Simulation summary

Task: estimate the GGA-PBE result for CsCl-type TiZn (-0.8% biaxial strain parallel to (001)).
Answer: energy difference ΔE with respect to the unstrained lattice 0.917 meV atom⁻¹ and average in-plane stress (tensile positive) -0.857 GPa

Task: estimate the GGA-PBE result for sodium bromide (P6<sub>3</sub>/mmc) (wurtzite input cell).
Answer: ΔE<sub>f</sub> -1.63 eV per atom
Measurements on NaBr (Fm-3m) find a formation enthalpy of -361 kJ/mol (compiled standard enthalpy).

Q: What does AM05 give for Sr2ZrNbO6 (I4/m)?
A: The volume per atom is 13.4 Å³ per atom.

Task: estimate the GGA-PBEsol result for ordered Hf<sub>0.25</sub>Zr<sub>0.75</sub>O<sub>2</sub> (Amm2) ((010)-plane biaxial strain: +3%, cell clamped out of plane).
Answer: average in-plane stress (tensile positive) 9.972 GPa

Task: estimate the GGA-PBEsol result for Na<sub>2</sub>MnF<sub>6</sub> (Fm-3m).
Answer: lowest q = 0 optical phonon frequency ν<sub>opt</sub> (minus sign if imaginary) -110.5 cm-1

Q: What does GFN1-xTB (tight binding) give for Ga<sub>5</sub>AlP<sub>4</sub>As<sub>2</sub> (P3m1)?
A: The K<sub>0</sub> is 58 GPa.

Task: estimate the r2SCAN+rVV10 result for HfZrAlN3 (P3m1).
Answer: near-Fermi-level density of states (DOS, window half-width ≈ 0.2 eV) 0.161 states/eV per atom

Q: What does GGA-PBE give for Hf3ZrN4 (Imm2) (+2% uniaxial strain along [010])?
A: The near-Fermi-level density of states (DOS, window half-width ≈ 0.2 eV) is 0.275 states/eV per atom, the energy difference ΔE with respect to the unstrained lattice is 6.980 meV atom⁻¹ and the tension-positive uniaxial stress is 9.428 GPa.

Task: estimate the SevenNet-0 (machine-learned potential) result for Ni<sub>3</sub>Fe (R-3m) (under 12 GPa).
Answer: volume per atom 10.1 Å³ per atom
Experimentally, Ni3Fe (Pm-3m) at ambient pressure has a volume of 11.14 Å³/atom (diffraction).

Task: estimate the LDA result for Co<sub>2</sub>PdSi<sub>6</sub> (Immm).
Answer: near-Fermi-level density of states (DOS, window half-width ≈ 0.2 eV) 0.271 states/eV per atom

Q: What does r²SCAN give for hafnium disilicide (Fm-3m)?
A: The volume per atom is 20.2 Å³ per atom.
Experiment gives HfSi2 (Cmcm) a volume of 16.23 Å³/atom (diffraction).

Task: estimate the GGA-PBEsol result for V2WTa (Fm-3m).
Answer: ΔE<sub>f</sub> -0.02 eV per atom